Calculated properties

HSE predicts that W5O12 (P213) has a theoretical Eg of 1.5 eV.
r2SCAN+rVV10 predicts that Si2O3NH (#144) has a magnetization M of 0.0 μ_B/atom.
r2SCAN+rVV10 predicts that TiSnO4 (P-421m) has a cell volume per atom of 11 Å³/atom.
r²SCAN predicts that SrTi3Ag5 (#63) has a volumetric mass density of 7.09 g/cm3, an E_hull (compound itself excluded from the hull) of 52 meV/atom, an atomization energy per atom of 3.43 eV per atom and an electronic density of states at the Fermi level N(EF) of 0.32 per eV per atom.
r²SCAN predicts that Ca2MnAlSi2 (#164) has a largest atomic magnetic moment of 3.79 μ_B, a net magnetization of 0.00 T, a magnitude of the spin polarization at the Fermi level of 0.00 % and a FM stabilisation energy against the most favourable competing order of -79 meV per magnetic atom.
r2SCAN+U+rVV10 predicts that Mn2WO7 (#12) has a magnetization M of 0.0 μ_B/atom.
r2SCAN+rVV10 predicts that Sr3As4O12I2 (R-3) has a magnetization M of 0.0 μ_B/atom.
r²SCAN predicts that AlHf3N5 (#194) has a magnetization M of 0.0 μ_B/atom.
r2SCAN+rVV10 predicts that MgZnBeS3 (#14) has a volumetric mass density of 3.12 g/cm3, an E_hull (compound itself excluded from the hull) of 153 meV/atom and an atomization energy per atom of 3.92 eV per atom.
r2SCAN+rVV10 predicts that the (001) surface of Zn11Sn3Ge4Sb2Te10 (I-4m2) has a surface energy γ of 0.6 J m⁻².
r²SCAN predicts that Cu4WO5 (#36) has a volumetric mass density of 6.58 g/cm3, an E_hull (compound itself excluded from the hull) of 34 meV/atom and an atomization energy per atom of 4.97 eV per atom.
r2SCAN+U predicts that CuScGaO4 (#160) has a volumetric mass density of 5.15 g/cm3 and an E_hull (compound itself excluded from the hull) of 95 meV/atom.
r2SCAN+rVV10 gives the (0001) surface of Mg5P3 (R-3m) a surface energy γ of 0.7 J m⁻².
a learned potential, harmonic, on a structure that the potential relaxed and DFT didn't predicts that CoPd5Si3 (#38) has a wavenumber of the lowest-lying q = 0 optical phonon computed with an ML potential (negative for an unstable mode) of 50 1/cm, a highest Γ-point phonon frequency without LO-TO splitting (machine-learning potential) of 385 1/cm, a lowest cell-doubling zone-boundary phonon frequency (MLIP, imaginary modes shown as negative) of -72 1/cm, a most negative phonon frequency (MLIP, 0 if no imaginary modes) of -72 1/cm and a highest phonon frequency from a machine-learned interatomic potential of 440 1/cm.
r²SCAN predicts that Ti7Mn8Al (#221) has a largest atomic magnetic moment of 2.22 μ_B, a net magnetization of 0.47 T and a magnitude of the spin polarization at the Fermi level of 61 %.
r2SCAN+rVV10 gives NbPdS3 (#10) a volumetric mass density of 5.16 g/cm3, an E_hull (compound itself excluded from the hull) of 61 meV/atom, an atomization energy per atom of 4.96 eV per atom and an electronic density of states at the Fermi level N(EF) of 0.34 per eV per atom.
r2SCAN+rVV10 predicts that In2SiTe5 (#2) (ISPIN = 1) has a volumetric mass density of 4.69 g/cm3 and an atomization energy per atom of 3.08 eV per atom.
r²SCAN predicts that Pd2InF7 (#18) has a largest atomic magnetic moment of 1.39 μ_B, a net magnetization of 0.00 T and a FM stabilisation energy against the most favourable competing order of -105 meV per magnetic atom.
r²SCAN predicts that Mg2SiO4 (I4/mmm) has a cell volume per atom of 9 Å³/atom. Measurements on Mg2SiO4 (Pnma) find a volume of 10.31 Å³/atom (77 K, diffraction).
r2SCAN+rVV10 gives TlFeTe2 (#119) a bulk modulus B of 35 GPa.
r²SCAN gives ordered Ta0.5Nb0.5Os4 (#38) an enthalpy of formation of -0.1 eV per atom.
r²SCAN predicts that Ca2Fe3IrGe4(001) (#1) has a workfunction of 2.4 eV.
r2SCAN+rVV10 predicts that TiGe2N4 (#62) has an enthalpy of formation of -0.7 eV per atom.
r²SCAN predicts that MnRhGe(10-13) (#194) has a surface energy γ of 1.2 J m⁻².